First-principles data

As measured, unstrained NaInO2 (rhombohedral delafossite, R-3m) has a band gap of 3.9 eV (powder, diffuse reflectance spectroscopy). sodium indate (space group R-3m) (-0.75% strain applied along the [0001] axis) was studied in PBEsol, where its calculated E_g equals 2.0 eV.
antifluorite sodium sulfide (+1% isotropic strain within the (001) plane) was studied in GW (G₀W₀@PBE), where its calculated E_g equals 4.1 eV.
As measured, unstrained TiN (rock-salt (B1), Fm-3m) has a band gap of 0 eV (a metal, no gap). Within r²SCAN, rock-salt titanium nitride (space group Fm-3m) (+3.6% strain applied along the [001] axis) is found to have a calculated E_g of 0.0 eV.
Within PBEsol, Cu2Al3 (space group P-3m1) (+2% equibiaxial strain in (0001), other strain components zero) is found to have a calculated E_g of 0.0 eV.
As measured, RuP2 (Pnnm) has an optical gap of 1.0 eV (298 K, approximate, sintered sample, diffuse reflectance). Within LDA, marcasite-type ruthenium diphosphide is found to have a calculated E_g of 0.5 eV.
BaMg2Sb2 (space group P-3m1) (+1.6% isotropic strain within the (0001) plane) was studied in HSE06@PBE, where its calculated E_g equals 1.3 eV.
ZrTa2C3 (space group P-3m1) was studied in r²SCAN+rVV10, where its calculated E_g equals 0.0 eV.
SrAl2Ge2 (space group P-3m1) (on the lattice of CaAl2Ge2) was studied in PBE, where its calculated E_g equals 0.0 eV.
In experiments on Mg0.5Zn0.5O (alloy), the band gap is 4.5 eV (film). Within HSE06@PBE, MgZnO2 (space group P-4m2) (+0.8% isotropic strain within the (100) plane) is found to have a calculated E_g of 3.7 eV.
Within PBEsol+D3, InGa3P4 (space group P-4m2) is found to have a calculated E_g of 1.3 eV.
When unstrained NbRuSi (TiFeSi type, oI36, Ima2) is measured, the band gap is 0 eV (a metal, no gap). Within LDA, NbRuSi (space group F-43m) (in the unit cell of VRuSi) is found to have a calculated E_g of 0.0 eV.
CdZn2SSe2 (space group I-4m2) (on the lattice of MgZn2SSe2) was studied in HSE06@PBE, where its calculated E_g equals 2.2 eV.
Measurements on La2O3 (P-3m1) find a band gap of 6.0 eV (indirect, approximate). hexagonal La2O3 (space group P-3m1) was studied in PBE0@PBE, where its calculated E_g equals 6.5 eV.
MoTaW2 (space group P4mm) was studied in PBE, where its calculated E_g equals 0.0 eV.
Within HSE06, Al3NP2 (space group P3m1) (+1.6% isotropic strain within the (11-20) plane) is found to have a calculated E_g of 0.7 eV.
Measurements on unstrained BaF2 (fluorite, Fm-3m) find a band gap of 10.59 eV (low temperature). cubic barium fluoride (space group Fm-3m) (-2% isotropic strain within the (111) plane) was studied in B3LYP, where its calculated E_g equals 9.2 eV.
MgZnTe2 (space group P-4m2) (+0.5% isotropic strain within the (001) plane) was studied in HSE06, where its calculated E_g equals 2.5 eV.
cubic perovskite cesium germanium bromide was studied in GW (G₀W₀@PBE), where its calculated E_g equals 0.9 eV.
Within PBE, SrCd2Si2 (space group P-3m1) is found to have a calculated E_g of 0.0 eV.
Within GW (G₀W₀@PBE), GaAlN2 (space group P3m1) is found to have a calculated E_g of 4.3 eV.
Within LDA, cubic VFeSb is found to have a calculated E_g of 0.3 eV.
In experiments on unstrained TiH2 (phase not stated), the band gap is 0 eV (a metal, no gap). titanium hydride (space group I4/mmm) (in the unit cell of ZrH2) was studied in PBE, where its calculated E_g equals 0.0 eV.
Within r²SCAN, LaRh2B2C (space group I4/mmm) is found to have a calculated E_g of 0.0 eV.
L21 NbRu2Al was studied in MS2, where its calculated E_g equals 0.0 eV.